Computed values

## hexagonal CaPt3P2F2 [P63/mmc]
r²SCAN results
ρ_calc: 7.81 g/cc
decomposition energy (negative if stable): 336 meV/atom
atomization energy per atom: 5.06 eV per atom
density of states at the Fermi level: 0.29 per eV per atom

## rhombohedral Hf3Ta3Bi2 [R32]
r²SCAN results
E_form: 0.11 eV per atom

## Bi3InSe6 [P3m1]
r2SCAN+rVV10 results
E_form: -0.48 eV per atom

## orthorhombic Ti2CO2 [Pnnm]
r2SCAN+rVV10 results
ρ_calc: 4.34 g/cc
decomposition energy (negative if stable): 208 meV/atom
atomization energy per atom: 6.89 eV per atom
density of states at the Fermi level: 0.03 per eV per atom

## tetragonal Li2YbGeS4 [I-42m]
r2SCAN+rVV10 results
average volume per atom: 19.2 A^3/atom

## (1 0 0)-oriented monoclinic La6Cr6O17 surface [C2]
r2SCAN+U results
surface energy γ: 1.39 J/m^2

## CoAlCrBSe6 [C2/m]
r2SCAN+rVV10 results
average volume per atom: 19.2 A^3/atom

## triclinic C21N [P-1]
r2SCAN+rVV10, harmonic results
frequency of the lowest-lying optic mode at the Brillouin-zone centre (r²SCAN, imaginary taken as negative): 104 cm⁻¹
max. phonon frequency at q = 0 (r2SCAN, without NAC): 1647 cm⁻¹
DFT (r2SCAN) frequency of the lowest-lying period-doubling lattice mode (imaginary taken as negative): 32 cm⁻¹
r²SCAN minimum phonon frequency (negative if imaginary, otherwise set to 0): 0 cm⁻¹
highest lattice vibrational frequency from the r2SCAN meta-GGA: 1652 cm⁻¹
average phonon frequency (r2SCAN): 929 cm⁻¹

## SnAt2 [P-3m1]
r²SCAN results
average volume per atom: 45.3 A^3/atom

## tetragonal Pa2Sn4O9 [I4/m]
HSE results
calculated band gap: 3.27 eV

## rhombohedral CrSnSeO4 [R-3m]
r2SCAN+U+rVV10 results
E_form: -1.47 eV per atom

## triclinic Ba4Fe5Ga3O16 [P1]
HSE results
maximum local moment m_max: 3.76 μB
μ0M: 0.13 T
energy by which FM order is favored over the best competing order: -216 meV per magnetic atom

## (1 0 0)-oriented tetragonal KNaTc2O6 surface [P4/mmm]
r²SCAN results
surface energy γ: 0.95 J/m^2

## P2SeS4 [C2/c]
r²SCAN results
bulk modulus: 8 GPa

## tetragonal MnRuCu3As [P4/nmm]
r²SCAN results
E_form: -0.03 eV per atom

## ZrTiMn3Ni [R3]
r²SCAN results
magnetization M: 0.53 μB per atom

## Bi2GeSe4 [R-3m]
G0W0 from HSE06 with spin-orbit coupling results
E_inv (G0W0, negative for inverted bands): 0.42 eV
G0W0 class margin: 0.42 eV

## (1 1 0)-oriented tetragonal Mn3Ir surface [I4/mmm]
r²SCAN results
surface energy γ: 2.09 J/m^2

## (1 1 0)-oriented cubic Ba3SrMg2Ir2O12 surface [Pn-3m]
r²SCAN results
surface energy γ: 1.24 J/m^2

## triclinic La3O4F [P-1]
r²SCAN results
ρ_calc: 5.83 g/cc
decomposition energy (negative if stable): 30 meV/atom
atomization energy per atom: 6.83 eV per atom

## monoclinic AsS [C2/m]
r2SCAN+rVV10 results
average volume per atom: 24.3 A^3/atom
observed: AsS (P21/c): volume = 25.10 Å³/atom (293 K, diffraction)

## tetragonal HoOCl [P4/nmm]
r2SCAN+rVV10 results
E_form: -3.56 eV per atom
observed: formation enthalpy = -239.2 kcal/mol (298 K)

## rhombohedral Ni3CoMnGeO8 [R3m]
r2SCAN+U results
maximum local moment m_max: 2.70 μB
μ0M: 0.00 T
energy by which FM order is favored over the best competing order: -40.1 meV per magnetic atom

## hexagonal Ni3Ta7O19 [P63/m]
HSE results
calculated Eg^dir: 1.54 eV

## cubic Au2Ga3Al [Pn-3m]
r²SCAN results
magnetization M: 0.00 μB per atom

## trigonal Cd2SeI2 [P-3m1]
r2SCAN+D4 results
calculated band gap: 1.37 eV

## triclinic AlMoO3(PO4) [P1]
r2SCAN+rVV10 results
magnetization M: 0.00 μB per atom

## tetragonal La3Cr2N6 [I4/mmm]
r²SCAN results
E_form: -1.19 eV per atom

## Sr4Sb2O9 [P321]
r²SCAN results
bulk modulus: 83 GPa

## tetragonal Sr4Ti3VN8 [P4mm], double counting: fixed, bands: pbesol, kelvin: 600
PBEsol+DMFT at 600 K with a fixed double counting, paramagnetic results
effective mass enhancement from dynamical mean-field theory: 2.26
Sommerfeld constant per formula unit calculated within DMFT: 12.0 mJ/(mol K²)
maximum persistent local moment μ_loc (one Cartesian component, paramagnetic DMFT): 0.64 μB
largest DMFT instantaneous on-site magnetic moment (z component): 1.68 μB

## rhombohedral NbMoSn2 [R-3m]
r²SCAN results
ρ_calc: 8.96 g/cc
decomposition energy (negative if stable): 81 meV/atom
atomization energy per atom: 4.66 eV per atom
density of states at the Fermi level: 0.63 per eV per atom

## (21-31)-oriented trigonal Cr2Mn surface [P-3m1]
r2SCAN+rVV10 results
surface energy γ: 2.21 J/m^2